Calculated properties

r²SCAN predicts that Pb2V2O5(SeO3)2 (space group P-1) has an atomisation energy per atom of 4.70 eV per atom. When CoO (Fm-3m) is measured, the formation enthalpy is -239.3 kJ/mol (cubic, 298 K). MS2 gives rock-salt CoO (space group Fm-3m) an enthalpy of formation of -0.83 eV per atom. Experiment gives Tl (P63/mmc) a shear modulus of 2.67 GPa, a Young's modulus of 8.2 GPa, a Poisson's ratio of 0.454 (hcp), a C11 of 40.8 GPa (single crystal, 300 K, ultrasonic pulse-echo), a C12 of 35.4 GPa (single crystal, 300 K) and a C13 of 29 GPa (single crystal, 300 K). rev-vdW-DF2 predicts that Tl (space group P6_3/mmc) has an isotropic shear modulus of 6.62 GPa, a tensile modulus (isotropic) of 18.6 GPa, an isotropic transverse contraction ratio of 0.401, a c11 of 37.2 GPa, a c12 of 29.2 GPa and a c13 of 24.4 GPa. As measured, PdS2 (Pbca) has a formation enthalpy of -78.21 kJ/mol (298 K, experimental value quoted from the compilation of Kubaschewski et al.). r2SCANh gives orthorhombic PdS2 (space group Pbca) an enthalpy of formation of -0.39 eV per atom. In the lab, Li2SO4·H2O (P21) shows a refractive index of 1.498 (single crystal, at 404.7 nm, greatest principal value, 298 K) and a size of the birefringence of 0.024 (single crystal, at 1064 nm). r2SCAN+D3 predicts that Li2SO4·H2O (space group P2_1) (remark: of the electrons alone, at long wavelengths) has an index of refraction (n) of 1.49 and a birefringence Δn of 0.0343. PBE+D3 gives LiFePO4 (space group Pnma) (remark: D3 may have made this false) a low-frequency dielectric constant of 9.9. When BN (F-43m) is measured, the shear modulus is 405 GPa (cubic, polycrystal, 298 K), the Young's modulus is 890 GPa (cubic), the Poisson's ratio is 0.15 (cubic), the C11 is 820 GPa (cubic, 298 K) and the C12 is 190 GPa (cubic (c-BN)). BLYP gives BN (space group F-43m) an isotropic shear modulus of 374 GPa, a tensile modulus (isotropic) of 830 GPa, an isotropic transverse contraction ratio of 0.111, a c11 of 769 GPa, a c12 of 148 GPa and a c13 of 148 GPa. As measured, NbFe2 (P63/mmc) has a formation enthalpy of -40.8 kJ/mol (C14 Laves (MgZn2 type), drop solution calorimetry). LAK predicts that C14 Laves phase NbFe2 (space group P63/mmc) has an enthalpy of formation of 0.02 eV per atom.